With HSE06@PBE, we obtain for MgCd4Zn3O8 [Pm] (ε = +2.4% along [001], all other strain components zero) a calculated band gap of 1.7 eV. With GGA-PBEsol, we obtain for ordered HgS0.875Se0.125 [P3m1] a density of 7.631 g/cm³, a mean distance to the nearest neighbour of 2.555 Å, a lattice constant a of 4.185 Å, a lattice constant c of 27.37 Å and a mean distance from the Hg site to its 4 nearest neighbours of 2.565 Å. Calculations on HfZrN2F2 [P-4m2] with PET-MAD-S 1.6 (machine-learned potential) yield a formation energy of -2.6 eV/atom. Experimentally, AsI3 (R-3) has a highest zone-centre phonon of 216 cm⁻¹ (solid-state vibrational spectra). With rev-vdW-DF2, we obtain for AsI3 [R-3] (remark: without LO-TO splitting) a highest zone-center phonon of 195 cm-1. In experiments on Lu2O3 (Ia-3), the highest zone-centre phonon is 612 cm⁻¹ (Raman). With GGA-PBE, we obtain for A-type Lu2O3 [P-3m1] (remark: without LO-TO splitting) a highest zone-center phonon of 522 cm-1. With PBE+D3(BJ), we obtain for InGa3TeSe3 [P3m1] (+3% (0001) biaxial strain) an energy relative to the unstrained cell of 11.87 meV/atom and a mean in-plane stress, positive in tension of 2.284 GPa. Calculations on GaAlAsSb [R3m] with r²SCAN+rVV10 yield a bulk modulus of 65 GPa. With r²SCAN, we obtain for CdGa2As2 [Cmmm] (at 2 GPa) (remark: doubtful) a density of states within about 0.2 eV of the Fermi level of 0.368 states/eV per atom. With GGA-PBEsol, we obtain for V4CN3 [Pm-3m] (ε = -3.6% along [001], all other strain components zero) a calculated band gap of 0.0 eV. With GFN1-xTB (tight binding), we obtain for AlB7N8 [Fmm2] (at 0.5 gigapascals) (remark: doubtful) an electron effective mass of 1.27 m_e. Calculations on LaN [Fm-3m] (with the lattice vectors of PrN) with LDA+SOC yield a density of states at the Fermi level of 0.304 states/eV per atom and a mean Fermi velocity of 3.734 10⁵ m/s. With r²SCAN, we obtain for WTiSi2 [Pmc21] (-1.5% uniaxial strain along [010]) a volume of 14 Å³/atom. With PBE+D3(BJ), we obtain for ordered MoS1.5Se0.5 [P3m1] (under uniaxial strain of +1% in the [11-20] direction) (remark: doubtful) a mean electronic relative permittivity of 13.33 and a long-wavelength refractive index (mean over directions) of 3.651. With GGA-PBE, we obtain for BaPbZr2O6 [Pmm2] (biaxially strained by +3% in the (001) plane, cell otherwise fixed) an energy relative to the unstrained cell of 23.82 meV/atom and a mean in-plane stress, positive in tension of 8.160 GPa. As measured, Al0.5Ga0.5N (alloy, P63mc) has an electronic permittivity of 4.4 (film, in the basal plane, infrared ellipsometry). With LDA, we obtain for GaAlN2 [P3m1] a mean electronic relative permittivity of 5.097, a long-wavelength refractive index (mean over directions) of 2.258 and a birefringence (extraordinary less ordinary index) of 0.036. Calculations on AlB5N5P [P3m1] with optB88-vdW yield a density of states within about 0.4 eV of the Fermi level of 0.133 states/eV per atom.